First-principles data

PET-OMAD-S (machine-learned potential) predicts that AlGa₂In₂N₅ (space group No. 119) has a bulk modulus of 161 GPa.

PBE predicts that WNbO₄ (space group No. 65) has a lowest optical phonon at the zone centre (negative if imaginary) of 134.7 cm⁻¹.

PBEsol predicts that InCa₃ (space group No. 225) (+2% equibiaxial strain in (001)) has a calculated band gap of 0.00 eV.

PBE+D3(BJ) gives tetragonal bismuth chloride oxide (space group No. 129) (+4.5% axial strain in the [110] direction) a lattice constant a of 3.988 Å, a lattice constant c of 7.139 Å, a density of 7.625 g/cm³, a mean distance to the nearest neighbour of 2.580 Å, a shortest distance from O to its first shell of neighbours of 2.349 Å and a longest distance from O to its first shell of neighbours of 2.349 Å. When unstrained BiOCl (P4/nmm) is measured, the density is 7.72 g/cm³ (288 K). When unstrained BiOCl (bismoclite, P4/nmm) is measured, a = 3.89, c = 7.37 Å.

PBE gives tetragonal BTO (space group No. 99) a density of 5.735 g/cm³, a mean distance to the nearest neighbour of 2.093 Å, a lattice constant a of 3.996 Å, a lattice constant c of 4.227 Å and a shortest distance from Ti to another atom of 1.815 Å. In the lab, it shows a density of 5.9 g/cm³ and a = 3.992, c = 4.036 Å (tetragonal perovskite, 298 K).

LAK predicts that Ti₂CaSrO₆ (space group No. 63) (+1% equibiaxial strain in (001)) has a calculated smallest direct gap of 2.625 eV.

optB88-vdW predicts that PX-phase PTO has a volume of 15.1 Å³/atom. Experimentally, it has a volume of 14.65 Å³/atom (293 K, diffraction).

SevenNet-l3i5 (machine-learned potential) gives TiSiC2 (space group P63mc) a bulk modulus of 166 GPa.

AM05 predicts that HfCu₂MgO₄ (space group No. 187) (remark: doubtful) has a density of states within about 0.2 eV of the Fermi level of 0.480 states/eV per atom.

PBEsol gives Mn₂Na₂AsSb (space group No. 99) (-0.75% equibiaxial strain in (001)) a largest spin moment on one atom of 3.416 μB, an energy relative to the unstrained cell of 0.625 meV/atom and a mean in-plane stress, positive in tension of -0.579 GPa.

PBEsol gives ScAlO₃ (scandium aluminate) (space group No. 221) a formation energy of -2.95 eV/atom.

vdW-DF gives PdNi₂TaTi₂Ge₃ (space group No. 38) ((001) biaxial strain, ε∥ = +1.5%, ε⊥ = 0) (remark: doubtful: the average over energy may be far from the value at the Fermi level itself, and can even change the other way) a density of states within about 0.2 eV of the Fermi level of 0.621 states/eV per atom.

LDA gives Ga₂ZnS₂Se₂ (space group No. 35) a hole mass (harmonic mean over directions) of 0.539 m_e, a shear modulus (Hill average) of 32.53 GPa, a Young's modulus (Hill average) of 82.07 GPa, a Poisson's ratio (Hill average) of 0.261 and a longitudinal speed of sound in a polycrystal of 4.583 km/s.

SevenNet-0 (machine-learned potential) predicts that AlPd (space group No. 166) has a shear modulus (Hill average) of 35.48 GPa, a Young's modulus (Hill average) of 99.07 GPa, an elastic constant C11 of 185.9 GPa, an elastic constant C12 of 132.4 GPa, an elastic constant C13 of 134.9 GPa and an elastic constant C33 of 289.3 GPa.

PBE predicts that ZrS₂ (zirconium(IV) sulfide) (space group No. 137) (remark: without LO-TO splitting) has a highest zone-center phonon frequency of 361 cm-1. Measurements on ZrS2 (P-3m1) find a highest zone-centre phonon of 335 cm⁻¹ (Raman at room temperature).

revTPSS gives cubic calcium tin oxide (remark: doubtful) a hole mass (harmonic mean over directions) of 1.011 m_e.

CHGNet 0.3.0 (machine-learned potential) predicts that Ta₂NbO₆ (space group No. 164) has a volume of 10.6 Å³/atom.

PET-OMat-S (machine-learned potential) predicts that NiPtCoCu (space group No. 47) ((100) biaxial strain, ε∥ = +1.5%, ε⊥ = 0) has an energy relative to the unstrained cell of 6.392 meV/atom and a mean in-plane stress, positive in tension of 5.334 GPa.

PET-OMat-S (machine-learned potential) predicts that NaSb (space group Fm-3m) has a volume of 31.0 Å³/atom. Measurements on NaSb (P21/c) find a volume of 29.80 Å³/atom (diffraction).

PET-OMat-S (machine-learned potential) predicts that Al₂GaRu₂Pt (space group No. 65) (remark: without LO-TO splitting) has a highest zone-center phonon frequency of 325 cm-1.

PBE gives Al₂TeSe (space group No. 69) a density of states within about 0.2 eV of the Fermi level of 0.094 states/eV per atom.

PBE gives Ti2CdN2 (space group P4mm) a lowest optical phonon at the zone centre (negative if imaginary) of 47.13 cm⁻¹.

PBEsol predicts that Zr₂MgN₃Br (space group No. 123) (at the lattice parameters of MgZr₂N₃I) has a density of states within about 0.2 eV of the Fermi level of 0.258 states/eV per atom, a shear modulus (Hill average) of 49.32 GPa, a Young's modulus (Hill average) of 120.6 GPa, an elastic constant C11 of 297.6 GPa, an elastic constant C12 of 102.7 GPa and an elastic constant C13 of 24.73 GPa.

r2SCAN predicts that ZnMgO₂ (space group No. 156) has a formation energy of -2.25 eV/atom.

SevenNet-l3i5 (machine-learned potential) gives Mn₃Ge (space group No. 223) (+2% strain along [001], no Poisson relaxation) an energy relative to the unstrained cell of 3.705 meV/atom and a uniaxial stress, positive in tension of 4.785 GPa.

PBEsol predicts that monoclinic YLiO₂ has a lattice constant a of 6.154 Å, a lattice constant b of 6.091 Å, a lattice constant c of 6.250 Å, a density of 4.162 g/cm³, a mean distance to the nearest neighbour of 1.988 Å and a β of the conventional cell of 119.5 °. Experimentally, it has a = 6.116, b = 6.189, c = 6.197 Å (structure determination, on the paper's own axes). Experimentally, YLiO2 (phase not stated) has a density of 4.12 g/cm³.

r²SCAN+rVV10 predicts that La2BiAl3O9 (space group P-3m1) has a calculated band gap of 3.40 eV.

HSE06 gives a two-dimensional (2D) nanosheet of AsSbSeTe₂ (remark: doubtful) an electron affinity of 4.87 eV.

rev-vdW-DF2 predicts that hexagonal Ge2Sb2Te5 (space group P-3m1) (at 4.5 GPa) has a volume of 27.6 Å³/atom.

r²SCAN+rVV10 gives Ag2SiO3 (space group Cmcm) (remark: doubtful: it relaxed to a cell whose proportions differ from the given one's by over 8%) a calculated smallest direct gap of 1.269 eV.

PBEsol gives MoW₂Ge₂Si₄ (space group No. 8) (-4.5% strain along [010], no Poisson relaxation) a mean distance to the nearest neighbour of 2.567 Å, a shortest distance from Ge to its first shell of neighbours of 2.602 Å and a longest distance from Ge to its first shell of neighbours of 2.672 Å.

optB88-vdW gives HfIn₂MgO₆ (space group No. 164) (+0.75% axial strain in the [112̄0] direction) a calculated smallest direct gap of 1.558 eV.